Calculated properties

NbVPd<sub>6</sub> (P-6m2) by MACE-MPA-0 (machine-learned potential) -> volume 15.4 Å³/atom
Bi<sub>4</sub>S<sub>2</sub>TeSeCl<sub>4</sub> (Cm) by r2SCAN+D3(BJ) -> volume 29.8 Å³/atom
beta-cristobalite silica (I-42d), +2.4% biaxial strain in the (100) plane by r²SCAN -> volume 15.9 Å³/atom [measured: unstrained SiO2 (P3221): volume 12.58 Å³/atom (298 K, diffraction)]
Rb<sub>2</sub>KYF<sub>6</sub> (Fm-3m) by GGA-PBEsol -> volume 20.1 Å³/atom